Task: estimate the PBE result for substitutional Ge on the Ga site (Ge_Ga) (site 3 of 3) in Ga3Al2As2Sb3 (R3m, no. 160) (16.7% Ge substitution).
Answer: theoretical HOMO-LUMO energy gap ΔEHL 0.000 eV

In experiments on bulk HfSe2 (P-3m1), the band gap is 1.24 eV (300 K, transmittance and thermoreflectance).
Q: What does LDA give for a sheet of 1T-HfSe2 (P-3m1) (2 layers)?
A: The theoretical energy gap is 0.36 eV.

Q: What does LDA give for the (001) surface of Co3Ni2Si10 (C2/m, no. 12) (film thickness 8.0 Å)?
A: The surface energy per unit area is 2.22 J m⁻².

Q: What does PBEsol give for Al2CTe (R3m, no. 160)?
A: The unit-cell edge length a is 3.625 Å, the lattice parameter c is 19.98 Å, the theoretical density is 4.240 g/cm^3, the nearest-neighbor distance averaged over all atoms is 2.142 Å and the minimum interatomic distance is 1.933 Å.